HSEsol predicts that Li₂Pd₃B (space group P4₃32, cubic) has a lattice parameter a of 6.715 Å. Experiment gives it a = 6.7 Å (polycrystal, electron diffraction).
PET-OMATPES (a learned potential that was trained on r2SCAN), at its own relaxed structure and not DFT's predicts that Zn2SiO4 (space group R-3) has an E_f of -2.25 eV atom⁻¹. In the lab, it shows a formation enthalpy of -1636.7 kJ/mol (298 K).
rev-vdW-DF2 gives kosmochlor (NaCrSi₂O₆) a G (polycrystalline average) of 72.3 GPa, an effective isotropic Young modulus Y of 181 GPa, an isotropic Poisson's ratio of 0.251, a second-order elastic constant C11 of 222 GPa, a second-order elastic constant C12 of 88.5 GPa and a second-order elastic constant C13 of 57.3 GPa.
r²SCAN predicts that chalcopyrite CdGeAs2 (space group I-42d) has a computed bandgap energy of 0.10 eV. Experiment gives CdGeAs2 (I-42d) a band gap of 0.53 eV (chalcopyrite, 298 K).
revTPSS gives Rb2AgVS4 (space group Fddd) an E_f of -0.96 eV atom⁻¹.
HSE gives V (space group Im3̄m, cubic) a V spin moment of 0.59 Bohr magnetons.
BEEF-vdW predicts that pyrite-type OsTe₂ has a cell volume per atom of 22.9 Å³/atom. Experimentally, it has a volume of 21.81 Å³/atom (diffraction).
r2SCAN0, Reuss's bound, as under hydrostatic pressure predicts that kieserite-type FeSO₄·H₂O has a bulk elastic modulus of 48 GPa. Experiment gives FeSO4·H2O (C2/c) a bulk modulus of 45 GPa (high-pressure diffraction).